Computed values

NaAsTe2 in C2, No. 5; r2SCAN+rVV10; bulk modulus: 21 GPa
CdVO3 in Pnma, No. 62; r2SCAN meta-GGA; shear modulus: 34.3 GPa; Young's modulus: 92 GPa
half-Heusler ScNiSb; r2SCAN meta-GGA; volume: 18.7 Å³ per atom
CaF2-type PtAl2, (111)-oriented surface; r2SCAN meta-GGA; work function: 4.19 eV
LiAsO3 in R3c, No. 161, (11-20)-oriented surface; r2SCAN meta-GGA; surface energy: 0.83 J/m²
Y2Ir2Si in C2/c, No. 15; r2SCAN meta-GGA; density: 9.94 g/cm³; energy above competing phases: 23 meV/atom; cohesive energy: 6.47 eV/atom; states at Fermi level: 0.68 per eV per atom
Ti5Mn4Cu in P4/mmm, No. 123; r2SCAN meta-GGA; volume: 13.7 Å³ per atom
spinel MgIn2S4; r2SCAN+rVV10; volume: 22.3 Å³ per atom; vs experimental value: volume = 21.80 Å³/atom (diffraction)
Dy4Mg3Co2 in P2/m, No. 10, (001)-oriented surface; r2SCAN meta-GGA; work function: 3.39 eV
SrIr2Al3 in Cmcm; r2SCAN meta-GGA; shear modulus: 51.9 GPa; Young's modulus: 135 GPa
ScAsTe in Pnma, No. 62; r2SCAN meta-GGA; volume: 22.5 Å³ per atom
LiNi3AlO5 in C2/m, No. 12; HSE06 hybrid DFT; formation energy: -2.00 eV per atom
ZnTe; r2SCAN+rVV10; volume: 28.1 Å³ per atom; vs experimental value: volume = 28.08 Å³/atom (diffraction)
FeCoPd6 in P4/mmm, No. 123; r2SCAN meta-GGA; largest atomic moment: 3.56 μB; magnetisation: 0.77 T; size of the spin polarisation at Fermi level: 57 %; lead of parallel spins over the best other order: 5 meV per magnetic atom
InTaS2 in P-6m2; r2SCAN meta-GGA; magnetic moment: 0.00 μB per atom
CaB2C6 in Fmm2, No. 42, gap: HSE06, wavelength: 589, thickness: 500; r2SCAN with independent particles and HSE06's gap; spread of the onset of absorption between polarisations: 1.47 eV; absorption coefficient at 589 nm: 26.93 per μm; limiting solar efficiency of a film 500 nm thick: 31.6 %; electronic permittivity by independent particles: 9.22